Compound & Symmetry & Case & Method & Remark & Result & experiment \\
\hline
SnSi2 & I-4m2 & +1.6% biaxial strain in the (110) plane, other dimensions held & DFT (PBEsol) & - & lowest optical phonon at the zone centre (negative if imaginary) 63.99 cm⁻¹ & - \\
KMo$_2$O$_4$ & Fd-3m & - & SCAN & not the ground state; doubtful: it includes the strain energy of another functional's geometry & energy of formation -1.8 eV/atom & - \\
AlAuMn$_2$ & Pmmm & +1.5% biaxial strain in the (001) plane, other dimensions held & DFT (PBEsol) & - & net moment 1.5 μB/atom & - \\
GeN$_2$OSi & P2$_1$ & -1.5% biaxial strain in the (100) plane & GLLB-SC & - & mean electron mass 0.44 m_e & - \\
O$_8$SiZr$_3$ & Amm2 & - & MACE-MPA-0+D3(BJ) (machine-learned potential) & - & volume 11 Å³/atom & - \\
NiPdSi$_2$ & P2$_1$/m & +2% biaxial strain in the (001) plane & WC & - & density of states within about 0.2 eV of the Fermi level 0.307 states/eV per atom & - \\
CNV$_2$ & P-3m1 & +2% uniaxial strain along [0001] & DFT (PBEsol) & - & net moment 0.0 μB/atom & - \\
La$_2$NiO$_6$Ti & Fm-3m & - & DFT (PBEsol) & - & largest spin moment on one atom 1.504 μB & La2NiO6Ti (P21/c): ordered moment = 2.05 μB (for Ni, 1.5 K, neutron powder diffraction) \\